As measured, AgBiS2 (phase not stated) has a thermal conductivity of 0.68 W/(m K) (298 K, lattice part, n-type). With hybrid DFT (HSE06), we obtain for silver bismuth sulfide (space group #15) (temperature: 300) a lattice thermal conductivity along the most conductive direction at 300 K from the Boltzmann transport equation with HSE06 of 0.80 W/m·K, a Tr(κ_L)/3 of the isotope-pure crystal at 300 K from the phonon Boltzmann equation with HSE06 of 0.62 W/m·K, a relative contribution of four-phonon processes to the scattering of heat-carrying modes at 300 K, from the Boltzmann transport equation with HSE06 of 22.4 %, a MFP below which phonons contribute 50% of κ_lat at 300 K (HSE06, BTE) of 13.0 nm, a HSE06 lattice thermal conductivity in the a direction at 300 K from the phonon BTE of 0.67 W/m·K and a HSE06 phonon thermal conductivity in the b direction at 300 K from Boltzmann transport theory of 0.54 W/m·K.
With hybrid DFT (HSE06), we obtain for cristobalite-type boron phosphate (temperature: 300) a lattice thermal conductivity along the most conductive direction at 300 K from the Boltzmann transport equation with HSE06 of 52.98 W/m·K, a Tr(κ_L)/3 of the isotope-pure crystal at 300 K from the phonon Boltzmann equation with HSE06 of 49.85 W/m·K, a relative contribution of four-phonon processes to the scattering of heat-carrying modes at 300 K, from the Boltzmann transport equation with HSE06 of 10.3 %, a MFP below which phonons contribute 50% of κ_lat at 300 K (HSE06, BTE) of 45.1 nm, a HSE06 lattice thermal conductivity in the a direction at 300 K from the phonon BTE of 52.98 W/m·K and a HSE06 phonon thermal conductivity in the b direction at 300 K from Boltzmann transport theory of 52.98 W/m·K.
Calculations on Sc2O2Te (space group P21/m) (temperature: 300) with hybrid DFT (HSE06) yield a lattice thermal conductivity along the most conductive direction at 300 K from the Boltzmann transport equation with HSE06 of 8.54 W/m·K, a Tr(κ_L)/3 of the isotope-pure crystal at 300 K from the phonon Boltzmann equation with HSE06 of 6.55 W/m·K, a relative contribution of four-phonon processes to the scattering of heat-carrying modes at 300 K, from the Boltzmann transport equation with HSE06 of 5.8 %, a MFP below which phonons contribute 50% of κ_lat at 300 K (HSE06, BTE) of 16.5 nm, a HSE06 lattice thermal conductivity in the a direction at 300 K from the phonon BTE of 4.46 W/m·K and a HSE06 phonon thermal conductivity in the b direction at 300 K from Boltzmann transport theory of 8.54 W/m·K.
Calculations on half-Heusler NiSbSc with hybrid DFT (HSE06) yield a lattice thermal conductivity along the most conductive direction at 300 K from the Boltzmann transport equation with HSE06 of 14.43 W/m·K.
Calculations on GaNOZn (space group #160) (temperature: 300, grain: 20) with hybrid DFT (HSE06) yield a lattice thermal conductivity along the most conductive direction at 300 K from the Boltzmann transport equation with HSE06 of 61.83 W/m·K, a Tr(κ_L)/3 of the isotope-pure crystal at 300 K from the phonon Boltzmann equation with HSE06 of 64.87 W/m·K, a relative contribution of four-phonon processes to the scattering of heat-carrying modes at 300 K, from the Boltzmann transport equation with HSE06 of 5.3 %, a MFP below which phonons contribute 50% of κ_lat at 300 K (HSE06, BTE) of 194.7 nm, a HSE06 lattice thermal conductivity in the a direction at 300 K from the phonon BTE of 61.83 W/m·K and a HSE06 phonon thermal conductivity in the b direction at 300 K from Boltzmann transport theory of 61.83 W/m·K.
With hybrid DFT (HSE06), we obtain for the lanthanum manganese hafnium oxide La2MnHfO6 (space group #14) (temperature: 300) (remark: without scattering by spins) a lattice thermal conductivity along the most conductive direction at 300 K from the Boltzmann transport equation with HSE06 of 2.98 W/m·K, a Tr(κ_L)/3 of the isotope-pure crystal at 300 K from the phonon Boltzmann equation with HSE06 of 2.69 W/m·K, a HSE06 lattice thermal conductivity in the a direction at 300 K from the phonon BTE of 2.96 W/m·K, a HSE06 phonon thermal conductivity in the b direction at 300 K from Boltzmann transport theory of 2.57 W/m·K and a HSE06 κ_ph(300 K) along the crystallographic c axis from the Peierls–Boltzmann equation of 2.54 W/m·K.
Calculations on GeSi7O16 (space group Cmmm) (temperature: 300) with hybrid DFT (HSE06) yield a lattice thermal conductivity along the most conductive direction at 300 K from the Boltzmann transport equation with HSE06 of 79.64 W/m·K, a Tr(κ_L)/3 of the isotope-pure crystal at 300 K from the phonon Boltzmann equation with HSE06 of 51.53 W/m·K, a relative contribution of four-phonon processes to the scattering of heat-carrying modes at 300 K, from the Boltzmann transport equation with HSE06 of 2.0 %, a MFP below which phonons contribute 50% of κ_lat at 300 K (HSE06, BTE) of 92.7 nm, a HSE06 lattice thermal conductivity in the a direction at 300 K from the phonon BTE of 34.59 W/m·K and a HSE06 phonon thermal conductivity in the b direction at 300 K from Boltzmann transport theory of 36.66 W/m·K.
Calculations on Br6Cl8SrW6 (space group #148) (temperature: 300) with hybrid DFT (HSE06) yield a lattice thermal conductivity along the most conductive direction at 300 K from the Boltzmann transport equation with HSE06 of 0.38 W/m·K, a Tr(κ_L)/3 of the isotope-pure crystal at 300 K from the phonon Boltzmann equation with HSE06 of 0.38 W/m·K, a relative contribution of four-phonon processes to the scattering of heat-carrying modes at 300 K, from the Boltzmann transport equation with HSE06 of 26.4 %, a MFP below which phonons contribute 50% of κ_lat at 300 K (HSE06, BTE) of 12.1 nm, a HSE06 lattice thermal conductivity in the a direction at 300 K from the phonon BTE of 0.38 W/m·K and a HSE06 phonon thermal conductivity in the b direction at 300 K from Boltzmann transport theory of 0.38 W/m·K.
With hybrid DFT (HSE06), we obtain for the copper silver phosphide Cu3AgP8 (space group #7) a lattice thermal conductivity along the most conductive direction at 300 K from the Boltzmann transport equation with HSE06 of 0.94 W/m·K.
Calculations on KNaLiAs (space group P-3m1) with hybrid DFT (HSE06) yield a lattice thermal conductivity along the most conductive direction at 300 K from the Boltzmann transport equation with HSE06 of 1.85 W/m·K.
Calculations on B1 zinc oxide with hybrid DFT (HSE06) yield a lattice thermal conductivity along the most conductive direction at 300 K from the Boltzmann transport equation with HSE06 of 10.03 W/m·K.
With hybrid DFT (HSE06), we obtain for the cesium cadmium tin telluride Cs2CdSnTe4 (space group #121) (temperature: 300) a lattice thermal conductivity along the most conductive direction at 300 K from the Boltzmann transport equation with HSE06 of 1.09 W/m·K, a Tr(κ_L)/3 of the isotope-pure crystal at 300 K from the phonon Boltzmann equation with HSE06 of 0.61 W/m·K, a relative contribution of four-phonon processes to the scattering of heat-carrying modes at 300 K, from the Boltzmann transport equation with HSE06 of 15.1 %, a MFP below which phonons contribute 50% of κ_lat at 300 K (HSE06, BTE) of 8.2 nm, a HSE06 lattice thermal conductivity in the a direction at 300 K from the phonon BTE of 0.36 W/m·K and a HSE06 phonon thermal conductivity in the b direction at 300 K from Boltzmann transport theory of 0.36 W/m·K.
Calculations on the copper zinc oxide Cu2Zn3O5 (space group #119) (temperature: 300) with hybrid DFT (HSE06) (remark: without scattering by spins) yield a lattice thermal conductivity along the most conductive direction at 300 K from the Boltzmann transport equation with HSE06 of 34.23 W/m·K, a Tr(κ_L)/3 of the isotope-pure crystal at 300 K from the phonon Boltzmann equation with HSE06 of 28.77 W/m·K, a HSE06 lattice thermal conductivity in the a direction at 300 K from the phonon BTE of 34.23 W/m·K, a HSE06 phonon thermal conductivity in the b direction at 300 K from Boltzmann transport theory of 34.23 W/m·K and a HSE06 κ_ph(300 K) along the crystallographic c axis from the Peierls–Boltzmann equation of 12.72 W/m·K.
Calculations on the magnesium nickel oxide MgNiO2 (space group #166) (temperature: 300) with hybrid DFT (HSE06) (remark: without scattering by spins) yield a lattice thermal conductivity along the most conductive direction at 300 K from the Boltzmann transport equation with HSE06 of 26.07 W/m·K, a Tr(κ_L)/3 of the isotope-pure crystal at 300 K from the phonon Boltzmann equation with HSE06 of 25.90 W/m·K, a HSE06 lattice thermal conductivity in the a direction at 300 K from the phonon BTE of 26.07 W/m·K, a HSE06 phonon thermal conductivity in the b direction at 300 K from Boltzmann transport theory of 26.07 W/m·K and a HSE06 κ_ph(300 K) along the crystallographic c axis from the Peierls–Boltzmann equation of 21.54 W/m·K.
In experiments on CaMg2Bi2 (P-3m1), the thermal conductivity is 2.91 W/(m K) (polycrystal, 295 K, less the electrons' part, measured total less Wiedemann-Franz electronic part). With hybrid DFT (HSE06), we obtain for CaMg2Bi2 (space group P-3m1) (temperature: 300) a lattice thermal conductivity along the most conductive direction at 300 K from the Boltzmann transport equation with HSE06 of 4.62 W/m·K, a Tr(κ_L)/3 of the isotope-pure crystal at 300 K from the phonon Boltzmann equation with HSE06 of 4.48 W/m·K, a Γ_4ph/Γ_total of heat-carrying phonons (HSE06, 300 K) of 12 %, a MFP below which phonons contribute 50% of κ_lat at 300 K (HSE06, BTE) of 56.2 nm, a HSE06 lattice thermal conductivity in the a direction at 300 K from the phonon BTE of 4.37 W/m·K and a HSE06 phonon thermal conductivity in the b direction at 300 K from Boltzmann transport theory of 4.37 W/m·K.
Calculations on the hafnium zirconium oxide Hf2ZrO3 (space group #189) (temperature: 300) with hybrid DFT (HSE06) yield a lattice thermal conductivity along the most conductive direction at 300 K from the Boltzmann transport equation with HSE06 of 31.01 W/m·K, a Tr(κ_L)/3 of the isotope-pure crystal at 300 K from the phonon Boltzmann equation with HSE06 of 30.51 W/m·K, a relative contribution of four-phonon processes to the scattering of heat-carrying modes at 300 K, from the Boltzmann transport equation with HSE06 of 3.0 %, a MFP below which phonons contribute 50% of κ_lat at 300 K (HSE06, BTE) of 82.8 nm, a HSE06 lattice thermal conductivity in the a direction at 300 K from the phonon BTE of 27.98 W/m·K and a HSE06 phonon thermal conductivity in the b direction at 300 K from Boltzmann transport theory of 27.98 W/m·K.
With hybrid DFT (HSE06), we obtain for LaN4PZn2 (space group #121) a lattice thermal conductivity along the most conductive direction at 300 K from the Boltzmann transport equation with HSE06 of 10.00 W/m·K.
With hybrid DFT (HSE06), we obtain for the aluminum chromium fluoride AlCrF6 (space group #148) (temperature: 300) (remark: without scattering by spins) a lattice thermal conductivity along the most conductive direction at 300 K from the Boltzmann transport equation with HSE06 of 14.57 W/m·K, a Tr(κ_L)/3 of the isotope-pure crystal at 300 K from the phonon Boltzmann equation with HSE06 of 11.65 W/m·K, a HSE06 lattice thermal conductivity in the a direction at 300 K from the phonon BTE of 10.18 W/m·K, a HSE06 phonon thermal conductivity in the b direction at 300 K from Boltzmann transport theory of 10.18 W/m·K and a HSE06 κ_ph(300 K) along the crystallographic c axis from the Peierls–Boltzmann equation of 14.57 W/m·K.
Calculations on Li2O (space group Fm-3m) (temperature: 300, grain: 20) with hybrid DFT (HSE06) yield a lattice thermal conductivity along the most conductive direction at 300 K from the Boltzmann transport equation with HSE06 of 20.81 W/m·K, a Tr(κ_L)/3 of the isotope-pure crystal at 300 K from the phonon Boltzmann equation with HSE06 of 21.48 W/m·K, a relative contribution of four-phonon processes to the scattering of heat-carrying modes at 300 K, from the Boltzmann transport equation with HSE06 of 11.1 %, a MFP below which phonons contribute 50% of κ_lat at 300 K (HSE06, BTE) of 10.4 nm, a HSE06 lattice thermal conductivity in the a direction at 300 K from the phonon BTE of 20.81 W/m·K and a HSE06 phonon thermal conductivity in the b direction at 300 K from Boltzmann transport theory of 20.81 W/m·K.
With hybrid DFT (HSE06), we obtain for Be2SeTe (space group #122) (temperature: 300) a lattice thermal conductivity along the most conductive direction at 300 K from the Boltzmann transport equation with HSE06 of 47.53 W/m·K, a Tr(κ_L)/3 of the isotope-pure crystal at 300 K from the phonon Boltzmann equation with HSE06 of 75.84 W/m·K, a relative contribution of four-phonon processes to the scattering of heat-carrying modes at 300 K, from the Boltzmann transport equation with HSE06 of 6.0 %, a MFP below which phonons contribute 50% of κ_lat at 300 K (HSE06, BTE) of 181.1 nm, a HSE06 lattice thermal conductivity in the a direction at 300 K from the phonon BTE of 46.04 W/m·K and a HSE06 phonon thermal conductivity in the b direction at 300 K from Boltzmann transport theory of 46.04 W/m·K.
As measured, CuO (C2/c) has a thermal conductivity of 13.5 W/(m K) (298 K). Calculations on CuO (space group P3221) (temperature: 300) with hybrid DFT (HSE06) (remark: without scattering by spins) yield a lattice thermal conductivity along the most conductive direction at 300 K from the Boltzmann transport equation with HSE06 of 26.65 W/m·K, a Tr(κ_L)/3 of the isotope-pure crystal at 300 K from the phonon Boltzmann equation with HSE06 of 23.63 W/m·K, a HSE06 lattice thermal conductivity in the a direction at 300 K from the phonon BTE of 26.65 W/m·K, a HSE06 phonon thermal conductivity in the b direction at 300 K from Boltzmann transport theory of 26.65 W/m·K and a HSE06 κ_ph(300 K) along the crystallographic c axis from the Peierls–Boltzmann equation of 15.84 W/m·K.
Calculations on the copper magnesium oxide CuMg5O6 (space group #51) (temperature: 300) with hybrid DFT (HSE06) (remark: without scattering by spins) yield a lattice thermal conductivity along the most conductive direction at 300 K from the Boltzmann transport equation with HSE06 of 24.11 W/m·K, a Tr(κ_L)/3 of the isotope-pure crystal at 300 K from the phonon Boltzmann equation with HSE06 of 22.54 W/m·K, a HSE06 lattice thermal conductivity in the a direction at 300 K from the phonon BTE of 24.11 W/m·K, a HSE06 phonon thermal conductivity in the b direction at 300 K from Boltzmann transport theory of 17.58 W/m·K and a HSE06 κ_ph(300 K) along the crystallographic c axis from the Peierls–Boltzmann equation of 23.31 W/m·K.
With hybrid DFT (HSE06), we obtain for B2GeO5 (space group #5) (temperature: 300) a lattice thermal conductivity along the most conductive direction at 300 K from the Boltzmann transport equation with HSE06 of 35.12 W/m·K, a Tr(κ_L)/3 of the isotope-pure crystal at 300 K from the phonon Boltzmann equation with HSE06 of 30.63 W/m·K, a relative contribution of four-phonon processes to the scattering of heat-carrying modes at 300 K, from the Boltzmann transport equation with HSE06 of 7.1 %, a MFP below which phonons contribute 50% of κ_lat at 300 K (HSE06, BTE) of 146.4 nm, a HSE06 lattice thermal conductivity in the a direction at 300 K from the phonon BTE of 33.62 W/m·K and a HSE06 phonon thermal conductivity in the b direction at 300 K from Boltzmann transport theory of 19.92 W/m·K.
Calculations on gallium phosphide (space group #136) with hybrid DFT (HSE06) yield a lattice thermal conductivity along the most conductive direction at 300 K from the Boltzmann transport equation with HSE06 of 71.13 W/m·K.
Calculations on the yttrium copper oxide Y3CuO6 (space group #2) (temperature: 300, grain: 10) with hybrid DFT (HSE06) yield a lattice thermal conductivity along the most conductive direction at 300 K from the Boltzmann transport equation with HSE06 of 7.78 W/m·K, a Tr(κ_L)/3 of the isotope-pure crystal at 300 K from the phonon Boltzmann equation with HSE06 of 6.83 W/m·K, a relative contribution of four-phonon processes to the scattering of heat-carrying modes at 300 K, from the Boltzmann transport equation with HSE06 of 8.8 %, a MFP below which phonons contribute 50% of κ_lat at 300 K (HSE06, BTE) of 53.7 nm, a HSE06 lattice thermal conductivity in the a direction at 300 K from the phonon BTE of 7.22 W/m·K and a HSE06 phonon thermal conductivity in the b direction at 300 K from Boltzmann transport theory of 7.50 W/m·K.
With hybrid DFT (HSE06), we obtain for the holmium niobium oxide HoNb3O6 (space group #182) (temperature: 300) a lattice thermal conductivity along the most conductive direction at 300 K from the Boltzmann transport equation with HSE06 of 36.44 W/m·K, a Tr(κ_L)/3 of the isotope-pure crystal at 300 K from the phonon Boltzmann equation with HSE06 of 27.96 W/m·K, a relative contribution of four-phonon processes to the scattering of heat-carrying modes at 300 K, from the Boltzmann transport equation with HSE06 of 2.8 %, a MFP below which phonons contribute 50% of κ_lat at 300 K (HSE06, BTE) of 37.4 nm, a HSE06 lattice thermal conductivity in the a direction at 300 K from the phonon BTE of 36.44 W/m·K and a HSE06 phonon thermal conductivity in the b direction at 300 K from Boltzmann transport theory of 36.44 W/m·K.
Calculations on the zinc cobalt rhodium oxide ZnCoRhO4 (space group #74) (temperature: 300) with hybrid DFT (HSE06) yield a lattice thermal conductivity along the most conductive direction at 300 K from the Boltzmann transport equation with HSE06 of 55.56 W/m·K, a Tr(κ_L)/3 of the isotope-pure crystal at 300 K from the phonon Boltzmann equation with HSE06 of 55.02 W/m·K, a relative contribution of four-phonon processes to the scattering of heat-carrying modes at 300 K, from the Boltzmann transport equation with HSE06 of 4.6 %, a MFP below which phonons contribute 50% of κ_lat at 300 K (HSE06, BTE) of 203.6 nm, a HSE06 lattice thermal conductivity in the a direction at 300 K from the phonon BTE of 52.22 W/m·K and a HSE06 phonon thermal conductivity in the b direction at 300 K from Boltzmann transport theory of 55.56 W/m·K.
With hybrid DFT (HSE06), we obtain for the magnesium tantalum oxide MgTa2O4 (space group #58) (temperature: 300, grain: 20) a lattice thermal conductivity along the most conductive direction at 300 K from the Boltzmann transport equation with HSE06 of 54.94 W/m·K, a Tr(κ_L)/3 of the isotope-pure crystal at 300 K from the phonon Boltzmann equation with HSE06 of 36.43 W/m·K, a relative contribution of four-phonon processes to the scattering of heat-carrying modes at 300 K, from the Boltzmann transport equation with HSE06 of 2.7 %, a MFP below which phonons contribute 50% of κ_lat at 300 K (HSE06, BTE) of 69.3 nm, a HSE06 lattice thermal conductivity in the a direction at 300 K from the phonon BTE of 44.07 W/m·K and a HSE06 phonon thermal conductivity in the b direction at 300 K from Boltzmann transport theory of 9.47 W/m·K.
Calculations on Mg2CuAgSb2 (space group I-4c2) (temperature: 300) with hybrid DFT (HSE06) (remark: k-mesh untested) yield a lattice thermal conductivity along the most conductive direction at 300 K from the Boltzmann transport equation with HSE06 of 0.89 W/m·K, a Tr(κ_L)/3 of the isotope-pure crystal at 300 K from the phonon Boltzmann equation with HSE06 of 0.88 W/m·K, a HSE06 lattice thermal conductivity in the a direction at 300 K from the phonon BTE of 0.89 W/m·K, a HSE06 phonon thermal conductivity in the b direction at 300 K from Boltzmann transport theory of 0.89 W/m·K and a HSE06 κ_ph(300 K) along the crystallographic c axis from the Peierls–Boltzmann equation of 0.85 W/m·K.
Calculations on the zinc beryllium telluride ZnBe4Te5 (space group #160) (temperature: 300) with hybrid DFT (HSE06) yield a lattice thermal conductivity along the most conductive direction at 300 K from the Boltzmann transport equation with HSE06 of 32.53 W/m·K, a Tr(κ_L)/3 of the isotope-pure crystal at 300 K from the phonon Boltzmann equation with HSE06 of 33.51 W/m·K, a relative contribution of four-phonon processes to the scattering of heat-carrying modes at 300 K, from the Boltzmann transport equation with HSE06 of 9.7 %, a MFP below which phonons contribute 50% of κ_lat at 300 K (HSE06, BTE) of 107.9 nm, a HSE06 lattice thermal conductivity in the a direction at 300 K from the phonon BTE of 32.53 W/m·K and a HSE06 phonon thermal conductivity in the b direction at 300 K from Boltzmann transport theory of 32.53 W/m·K.
Calculations on Cl4CsGa2LiS2 (space group #144) with hybrid DFT (HSE06) yield a lattice thermal conductivity along the most conductive direction at 300 K from the Boltzmann transport equation with HSE06 of 0.35 W/m·K.
With hybrid DFT (HSE06), we obtain for the barium tantalum vanadium oxide Ba2TaVO6 (space group #139) (temperature: 300, grain: 50) (remark: without scattering by spins) a lattice thermal conductivity along the most conductive direction at 300 K from the Boltzmann transport equation with HSE06 of 8.11 W/m·K, a Tr(κ_L)/3 of the isotope-pure crystal at 300 K from the phonon Boltzmann equation with HSE06 of 7.59 W/m·K, a HSE06 lattice thermal conductivity in the a direction at 300 K from the phonon BTE of 8.11 W/m·K, a HSE06 phonon thermal conductivity in the b direction at 300 K from Boltzmann transport theory of 8.11 W/m·K and a HSE06 κ_ph(300 K) along the crystallographic c axis from the Peierls–Boltzmann equation of 6.48 W/m·K.